{"formula": "TbTi2Ga4", "sg": "I4/mmm", "case": "(112) surface", "xc": "DFT (r2SCAN)", "surface energy γ [J m-2]": 1.46}
{"formula": "Ho2GaSb4", "sg": "P-4m2, tetragonal", "xc": "r2SCAN+rVV10", "minimum site-exchange energy of two unlike atoms [eV]": 1.08}
{"formula": "Pd14Ru2NTe16", "sg": "Amm2", "case": "no spin", "xc": "DFT (r2SCAN)", "average volume per atom [Å³ per atom]": 21.4}
{"formula": "KGeP", "sg": "P63mc", "xc": "r2SCAN+rVV10", "volumetric mass density [g/cm³]": 3.20, "decomposition energy ΔE_d (compound minus competing phases) [meV per atom]": 21, "E_coh [eV atom⁻¹]": 3.24}
{"formula": "MgCdSe2", "sg": "P-4m2", "case": "(100) surface", "xc": "band alignment in G0W0 (on r2SCAN's bands)", "remark": "from the mean of two faces 0.3 eV apart", "quasiparticle ionisation energy (IE) from G_0W_0 [eV]": 7.33, "EA (G0W0, most stable surface) [eV]": 4.25}
{"formula": "Rb4AuO4", "sg": "I4/m, tetragonal", "xc": "DFT (r2SCAN)", "bulk elastic modulus [GPa]": 27}
{"formula": "ZrV3O9", "sg": "P-1, triclinic", "xc": "r2SCAN+U", "bulk elastic modulus [GPa]": 39}
{"formula": "Ga2AlAsTe3", "sg": "Cm", "xc": "hybrid DFT (HSE06)", "formation enthalpy [eV atom⁻¹]": -0.46}
{"formula": "Sr7Mn4O15", "sg": "P21/c, monoclinic", "xc": "r2SCAN+U+rVV10", "elongation of the Wulff shape": 1.03, "particle flatness (Wulff model)": 1.2, "Wulff area fraction of the main facet family [%]": 20, "average surface energy of the equilibrium crystal shape [J m-2]": 1.36, "E_form (5 nm NP) [eV atom⁻¹]": -2.586, "Wadell sphericity of the Wulff polyhedron": 0.94}
{"formula": "Cu3Cl4", "sg": "I-42m", "xc": "DFT (r2SCAN)", "formation enthalpy [eV atom⁻¹]": -0.69}
{"formula": "Hf2Se3", "sg": "Cc, monoclinic", "case": "(110) surface", "xc": "DFT (r2SCAN)", "surface energy γ [J m-2]": 0.69}
{"formula": "Cs2K2OCl2", "sg": "I4/mmm, tetragonal", "xc": "r2SCAN+rVV10", "volumetric mass density [g/cm³]": 3.19, "decomposition energy ΔE_d (compound minus competing phases) [meV per atom]": 8, "E_coh [eV atom⁻¹]": 3.12}
{"formula": "nordenskiöldine (CaSn(BO3)2)", "case": "ion: O, by: vacancy, directions: 3", "xc": "HSE06 (on a learned potential's structures, which DFT didn't relax again where its forces were small, with any size correction from that potential's own relaxations, and in HSE06's lattice)", "remark": "here with no correction for the supercell's size", "HSE06 hybrid-functional 3D percolation barrier for oxygen vacancy hopping [eV]": 1.74}
{"formula": "Y5Bi4Te", "sg": "I4/m", "xc": "r2SCAN+rVV10", "G [GPa]": 38, "E [GPa]": 95}
{"formula": "ZrBi", "sg": "Cmcm, orthorhombic", "xc": "r2SCAN+rVV10", "γ (most stable face and termination) [J m-2]": 0.85, "work function ϕ of the energetically favoured termination of the easiest-to-form crystal face [eV]": 4.43}
{"formula": "Ti16Fe15Ge", "sg": "Fm-3m", "case": "dilute Ge solute", "xc": "DFT (r2SCAN)", "remark": "with the Ge on Ti", "E_sol(dopant) at the solubility limit [eV]": 1.32}
{"formula": "Y7Al24WO48", "sg": "C2, monoclinic", "xc": "DFT (r2SCAN)", "bulk elastic modulus [GPa]": 171}
{"formula": "LiPd4Au4", "sg": "I4/mmm, tetragonal", "xc": "DFT (r2SCAN)", "average volume per atom [Å³ per atom]": 15.8}
{"formula": "VCo2Ga4", "sg": "R-3m, rhombohedral", "xc": "DFT (r2SCAN)", "magnetic moment [μ_B/atom]": 0.00}
{"formula": "Hf3Sb", "sg": "I-4, tetragonal", "xc": "r2SCAN+rVV10", "formation enthalpy [eV atom⁻¹]": -0.46}
{"formula": "WMoNiP3", "sg": "C2/m, monoclinic", "case": "(201) surface, spin polarization neglected", "xc": "DFT (r2SCAN)", "work function [eV]": 4.88}
{"formula": "Zr3TaSi2", "sg": "Fmm2, orthorhombic", "xc": "r2SCAN+rVV10", "formation enthalpy [eV atom⁻¹]": -0.78}
{"formula": "Pb2CdO2Cl2", "sg": "C2/m", "xc": "r2SCAN+rVV10", "volumetric mass density [g/cm³]": 6.99, "decomposition energy ΔE_d (compound minus competing phases) [meV per atom]": -31, "E_coh [eV atom⁻¹]": 3.70}
{"formula": "SbSe", "sg": "Cmce, orthorhombic", "xc": "r2SCAN+D4", "magnetic moment [μ_B/atom]": 0.00}
{"formula": "CsErZnSe3", "sg": "Cmcm, orthorhombic", "xc": "hybrid DFT (HSE06)", "remark": "4f levels left out", "calculated VBM–CBM gap [eV]": 3.11, "measured": "optical gap = 2.56 eV (for the face normal to the 10.9 Å axis, at an unstated temperature, by optical absorption, on a single crystal)"}
{"formula": "ScGaO3", "sg": "C2/m, monoclinic", "xc": "the study of doping limits (r2SCAN, against HSE06's band edges)", "p-type dopability limit above the valence band edge [eV]": 0.84, "n-type doping limit (E_CBM − E_F) [eV]": 0.25}
{"formula": "NdPdP", "sg": "P63/mmc, hexagonal", "case": "Be in an interstitial position (Be_i)", "xc": "DFT (r2SCAN)", "remark": "4f moments left out", "Be binding energy (one added atom) [eV]": -1.88, "relaxation volume of one Be interstitial [Å³]": 11.0, "Δμ_tot of the cell upon incorporation of a single Be atom [μB]": 0.00}
{"formula": "Mn2Fe4GeSi", "sg": "R-3m, rhombohedral", "case": "(01-15) surface", "xc": "DFT (r2SCAN)", "surface energy γ [J m-2]": 2.04}
{"formula": "NdScSn", "sg": "I4/mmm, tetragonal", "xc": "DFT (r2SCAN)", "elongation of the Wulff shape": 1, "particle flatness (Wulff model)": 1.4, "average surface energy of the equilibrium crystal shape [J m-2]": 0.93, "E_form (5 nm NP) [eV atom⁻¹]": -0.550, "Wadell sphericity of the Wulff polyhedron": 0.89}
{"formula": "CsMo3Cl7", "sg": "P-31c, trigonal", "case": "(10-10) surface", "xc": "r2SCAN+rVV10", "surface energy γ [J m-2]": 0.21}
{"formula": "Ru7B3", "sg": "P63mc, hexagonal", "case": "P at infinite dilution", "xc": "DFT (r2SCAN)", "dilute heat of solution of P [eV]": -0.60, "ΔH_sol(P) at saturation [eV]": 0.79, "ΔV_rel(P) [Å³]": 6.7}
{"formula": "ordered Hg0.75Cd0.25S", "sg": "I-42m, tetragonal", "xc": "hybrid DFT (HSE06)", "calculated E_g^dir [eV]": 0.82}